Benchmark for C16H20NiO10 (P-1)

### Volume
| source | value | notes |
|---|---|---|
| lab | 8.92 Å³/atom | 293 K, diffraction |
| r2SCAN+rVV10 | 8.4 Å³/atom | calculated |